Compound, Symmetry, System, Functional, Remark, Result, lab value
HfRuPdGa, I-4m2, -, r2SCAN meta-GGA, -, formation energy -0.7 eV/atom, -
Au2V3, I4/mmm, -, SevenNet-l3i5 (machine-learned potential), doubtful: it relaxed to a cell whose proportions differ from the given one's by over 8%, bulk modulus 190 GPa, -
Pd3W, P63/mmc, cell parameters taken from WRh3, r2SCAN meta-GGA, -, lowest optical phonon at the zone centre (negative if imaginary) 97.35 cm⁻¹, -
SnCd4GeO8, C2/m, -, HSE12, without LO-TO splitting, highest zone-center phonon 662 cm-1, -
Eu2NiPdZn2Al4, Amm2, -, GGA-PBEsol, -, formation energy -0.5 eV/atom, -
Ni2ZrSr, P4/mmm, -, MS0, -, formation energy -0.1 eV/atom, -
Zn3CdSeTe3, Amm2, +0.5% biaxial strain parallel to (010), GLLB-SC, -, calculated band gap 1.5 eV, -
lanthanum diselenide, C2/m, -, DD-RSH-CAM, -, calculated band gap 2.0 eV, "LaSe2 (P21/c): band gap = 1.06 eV (film, optical transmission)"
lithium iodide, P-3m1, [1-100] axis strained uniaxially by -1%, rev-vdW-DF2, -, calculated band gap 4.0 eV, "unstrained LiI (rock salt, Fm-3m): band gap = 6.1 eV (mostly low-temperature values)"
indium sulphide, Imm2, [100] axis strained uniaxially by +2%, GGA-PBEsol, without LO-TO splitting, highest zone-center phonon 348 cm-1, "unstrained In2S3 (tetragonal defect spinel, I41/amd): highest zone-centre phonon = 367 cm⁻¹ (Raman scattering)"
SnAuAs, R3m, -, GGA-PBEsol, -, hole mass (harmonic mean over directions) 0.221 m_e; shear modulus (Hill average) 17.54 GPa; Young's modulus (Hill average) 46.98 GPa; elastic constant C11 59.28 GPa; elastic constant C12 18.65 GPa, -
GaIn5P6, C222, -, GGA-PBEsol, doubtful, static dielectric constant 14, -
Ga2AuCu3Ca4, Cm, -1% biaxial strain parallel to (001), r2SCAN meta-GGA, -, volume 21 Å³/atom, -
digallium triselenide, Imm2, cell parameters taken from Ga2S3, B3PW91, -, calculated smallest direct gap 2.245 eV, "unstrained Ga2Se3 (α, sphalerite, F-43m): smallest direct gap = 2.1 eV"
Ga3LaMg4, P4/mmm, -, r2SCAN meta-GGA, -, resistivity from phonons at 300 K (in the basal plane) 13.24 μΩ cm; resistivity from phonons at 300 K (along c) 25.59 μΩ cm; electron-phonon coupling constant λ 0.265; electrons' mean free path at 300 K 13.45 nm, -
AgNbHf2, P4/mmm, -, HISS, doubtful: it relaxed to a cell whose proportions differ from the given one's by over 8%, volume 20 Å³/atom, -